Calculated properties

[PBEsol] ordered Cd₀.₅Zn₀.₅Se (P3m1, trigonal): density = 5.552 g/cm³, mean distance to the nearest neighbour = 2.490 Å, lattice constant a = 4.122 Å, lattice constant c = 6.825 Å, shortest distance from Cd to another atom = 2.592 Å
[PBEsol] Sr2GaNbO6 (Fm-3m): density = 5.895 g/cm³, mean distance to the nearest neighbour = 2.132 Å, lattice constant a = 7.878 Å, mean distance from the Nb site to its 6 nearest neighbours = 1.970 Å
[PBE+D3(BJ)] ReS₃TeW (P3m1, trigonal): density = 8.831 g/cm³, mean distance to the nearest neighbour = 2.457 Å, lattice constant a = 3.175 Å, lattice constant c = 12.79 Å, mean distance from the Re site to its 6 nearest neighbours = 2.576 Å
[PBEsol] laurite (ruthenium disulfide): density = 6.306 g/cm³, mean distance to the nearest neighbour = 2.245 Å, lattice constant a = 5.583 Å, mean distance from the Ru site to its 6 nearest neighbours = 2.336 Å; vs observed: density = 6 g/cm³ (laurite, pyrite type), a = 5.611 Å (diffraction)
[PBEsol] Fe₄Rh (R-3m, rhombohedral): density = 9.024 g/cm³, lattice constant a = 2.625 Å, mean distance from the Fe site to its 12 nearest neighbours = 2.563 Å
[PBE] delta3-molybdenum mononitride, optimized at 10 GPa from an initial P63mc cell: density = 9.270 g/cm³, mean distance to the nearest neighbour = 2.137 Å, shortest distance from Mo to another atom = 2.123 Å; vs observed: MoN (phase not stated) at ambient pressure: density = 9180 kg/m³
[r2SCAN] B1 sodium fluoride: density = 2.898 g/cm³, mean distance to the nearest neighbour = 2.291 Å, lattice constant a = 4.583 Å, mean distance from the Na site to its 6 nearest neighbours = 2.291 Å; vs observed: density = 2.804 g/cm³ (rock salt, X-ray density), a = 4.634 Å (powder, X-ray diffraction)
[PBEsol] AlN₃Sc₂ (I-4m2, tetragonal): density = 3.402 g/cm³, mean distance to the nearest neighbour = 2.012 Å, lattice constant a = 3.312 Å, lattice constant c = 14.14 Å, mean distance from the Sc site to its 4 nearest neighbours = 2.081 Å
[PBE] cubic PbTiO3 (Pm-3m): density = 8.082 g/cm³, mean distance to the nearest neighbour = 2.146 Å, lattice constant a = 3.964 Å, mean distance from the Pb site to its 12 nearest neighbours = 2.803 Å; vs observed: a = 3.96 Å (cubic perovskite); PbTiO3 (P4mm): density = 7.9 g/cm³ (single crystal)
[PBE] HfO₆Sr₂Ti (P4/mmm, tetragonal): density = 6.211 g/cm³, mean distance to the nearest neighbour = 2.152 Å, lattice constant a = 4.064 Å, lattice constant c = 8.054 Å, mean distance from the Hf site to its 6 nearest neighbours = 2.055 Å
[PBEsol] rocksalt tin antimonide (Fm-3m, cubic): density = 7.075 g/cm³, mean distance to the nearest neighbour = 3.044 Å, lattice constant a = 6.089 Å, mean distance from the Sb site to its 6 nearest neighbours = 3.044 Å; vs observed: density = 6.94 g/cm³ (B1), a = 6.13 Å (diffraction)
[PBE] NbSi₆W₂ (C2/m, monoclinic): density = 8.283 g/cm³, mean distance to the nearest neighbour = 2.641 Å, lattice constant a = 8.610 Å, lattice constant b = 3.241 Å, lattice constant c = 9.757 Å, β of the conventional cell = 112.1 °
[PBE] Se₅TaV (I4mm, tetragonal): density = 3.932 g/cm³, mean distance to the nearest neighbour = 2.375 Å, lattice constant a = 6.666 Å, lattice constant c = 11.91 Å, mean distance from the Se site to its 2 nearest neighbours = 2.422 Å
[PBEsol] In2Ga3As5 (R3m): density = 5.434 g/cm³, mean distance to the nearest neighbour = 2.495 Å, lattice constant a = 4.123 Å, lattice constant c = 50.67 Å, mean distance from the As site to its 4 nearest neighbours = 2.529 Å
[r2SCAN] CuGa5Se8 (F-43m): density = 5.713 g/cm³, mean distance to the nearest neighbour = 2.463 Å, lattice constant a = 10.67 Å, mean distance from the Ga site to its first shell of neighbours = 2.580 Å
[PBEsol] SrO2 (I41/amd): density = 3.463 g/cm³, mean distance to the nearest neighbour = 2.109 Å, lattice constant a = 3.796 Å, lattice constant c = 15.92 Å, shortest distance from Sr to another atom = 2.316 Å; vs observed: SrO2 (tetragonal, I4/mmm): density = 4.78 g/cm³ (298 K)